Simulation summary

When a neutral lead vacancy defect (Vac_Pb) in cubic Laves phase Au₂Pb (24 atoms per supercell) is calculated with DFT-r2SCAN, the mean radial shift ⟨Δr⟩ of the defect's first neighbours (negative if inward) is -0.080 Å and the maximum change in position of a host atom is 0.531 Å.

We ran HSE06@PBE on a two-dimensional (2D) nanosheet of hexagonal GaSe (P6̄m2, #187) (1-layer slab) and found that its electron affinity is 3.48 eV. Experiment gives GaSe (phase not stated) an electron affinity of 3.35 eV.

When a boron-for-carbon substitution (B_C) (next to 3 Ti and 3 Zr) in trigonal ZrTi₂C₃ (P3̄m1, #164) (substitution level 1/12) is calculated with PET-OMAD-S (machine-learned potential), the substitution energy is 1.30 eV.

When monoclinic InGaN₂ (Pm, #6) is calculated with DFT-PBE, the average volume per atom is 13.9 A^3/atom.

We ran RPBE on the (101̄1) face of hexagonal close-packed Rh (6.2-Å-thick slab) (remark: doubtful: it includes the strain energy of another functional's geometry) and found that its surface formation energy is 1.80 J/m2.

When a neutral P vacancy (site 2 of 3) in a sheet of AsP (36-atom cell) is calculated with DFT-PBE, the work function is 4.63 eV.

We ran DFT-PBEsol on the (112̄0) face of rhombohedral GaAlPSb (R3m, #160) (4.1-Å-thick slab) and found that its E_vac − E_VBM is 5.41 eV.

We ran optB88-vdW on the (112̄0) face of trigonal CdSnSb₂ (P3m1, #156) (6.9-Å-thick slab) and found that its surface formation energy is 0.40 J/m2.

We ran rev-vdW-DF2 on a two-dimensional (2D) nanosheet of monoclinic Sn₂BiSb₃Te₈ (Cm, #8) (1-layer slab) and found that its E_vac − E_VBM is 5.12 eV.

We ran DFT (LDA) on Hf substituting for Sn in 2H-SnS2 (P-3m1) (under -2.4% of biaxial strain in the (0001) plane, 1 in 9) (remark: doubtful: it includes the strain energy of another functional's geometry) and found that its substitution energy is -2.83 eV.

When the (010) surface of Au2O3 (Fdd2) (6.4 Å film) is calculated with HSE06@PBE (remark: doubtful: the step to a band edge, which was taken from another method's bands, may not hold here), the calculated VBM–CBM gap is 0.90 eV.

When a magnesium-for-germanium substitution (Mg_Ge) in rhombohedral SiGe (R3̄m, #166) (substitution level 1/14) is calculated with DFT-PBEsol, the substitution energy is 1.71 eV.

We ran PET-OMat-S (machine-learned potential) on AlBNSb (P3m1) and found that its formation energy from the elements is -0.18 eV/atom.

When the (100) face of wurtzite-derived ZnSiN₂ (5.2-Å-thick slab) is calculated with HSE06@PBE, the calculated smallest direct gap is 3.760 eV.

We ran DFT-PBE on the (11-20) surface of InGaSe3 (R3c) (3.4 Å film) and found that its surface formation energy is 0.30 J/m2.

When the (112̄0) face of rhombohedral Al₂O₃ (R3m, #160) (6.0-Å-thick slab) is calculated with DFT-r2SCAN, the mean NN distance is 1.772 Å, the film thickness (nucleus to nucleus) is 4.948 Å and the shortest interatomic contact is 1.683 Å.

We ran DFT-PBE on a fluorine-for-oxygen substitution (F_O) (next to 1 Nb and 1 Ti) in tetragonal Pb₂TiNbO₆ (P4/mmm, #123) (substitution level 1/18) (remark: doubtful: it includes the strain energy of another functional's geometry) and found that its substitution energy is 0.17 eV.

When the (112̄0) face of rhombohedral TiHfCN (R3m, #160) (6.3-Å-thick slab) is calculated with PET-OMat-S (machine-learned potential), the surface formation energy is 2.85 J/m2.

When beta-Si₃N₄ is calculated with DFT-PBE, the average volume per atom is 10.6 A^3/atom. Experiment gives it a volume of 10.39 Å³/atom (200 K, diffraction).

When the (112̄0) face of hexagonal SrLa (P6̄m2, #187) (3.9-Å-thick slab) is calculated with PET-MAD-S 1.6 (machine-learned potential), the surface formation energy is 0.60 J/m2.

We ran DFT-PBE on a neutral tin vacancy defect (Vac_Sn) in rhombohedral SnGeSi₆ (R3m, #160) (32-atom simulation cell, with respect to the elemental phases) (remark: doubtful) and found that its ΔEf is 2.97 eV.

When the (112̄0) face of rhombohedral GaAl₄P₃Sb₂ (R3m, #160) (8.1-Å-thick slab) is calculated with DFT-PBE, the E_vac − E_VBM is 5.18 eV.

We ran PBE+D3(BJ) on a two-dimensional (2D) nanosheet of rhombohedral InSbTe₃ (R3m, #160) (1-layer slab) and found that its mean NN distance is 2.967 Å, its thickness excluding van der Waals radii is 7.123 Å and its lattice parameter a is 4.237 Å.

We ran DFT-PBE on a two-dimensional (2D) nanosheet of ZnGa₂P₂I₂ (remark: doubtful) and found that its electron affinity is 3.70 eV.

We ran DFT-r2SCAN on orthorhombic Ru₂CoNi (Pmmm, #47) (remark: doubtful) and found that its magnetic moment is 0.51 μ_B/atom.

We ran mBJ on a nitrogen-for-oxygen substitution (N_O) (site 2 of 3) in monoclinic GeSi₂O₆ (C2, #5) (with 16.7% nitrogen) (remark: doubtful) and found that its calculated maximum gap around the Fermi energy is 4.513 eV.

We ran DFT-PBE on Nb substituting for Zr in AuBe5-type ZrNi5 (F-43m) (1 in 4) and found that its substitution energy is 0.70 eV.

When O substituting for N (site 4 of 4) in Pb3Hf3N8 (Imm2) (1 in 16) is calculated with DFT-PBE, the substitution energy is -3.45 eV.

We ran PW91 on the (110) face of tetragonal SnSe₂ (I4̄2d, #122) (8.9-Å-thick slab) (remark: doubtful: it includes the strain energy of another functional's geometry) and found that its surface formation energy is 0.43 J/m2.

We ran PET-OMAD-S (machine-learned potential) on the (010) face of orthorhombic PtPdSi₂ (Pmn2₁, #31) (16.7-Å-thick slab) and found that its surface formation energy is 1.65 J/m2.

When tetragonal Ge₃Sn (P4̄m2, #115) is calculated with DFT-PBEsol, the mean density of states in a window of roughly ±0.4 eV centred on EF is 0.068 states/eV per atom.

When the (010) surface of Al3P2As (Imm2) (5.9 Å film) is calculated with TPSS, the calculated VBM–CBM gap is 0.24 eV.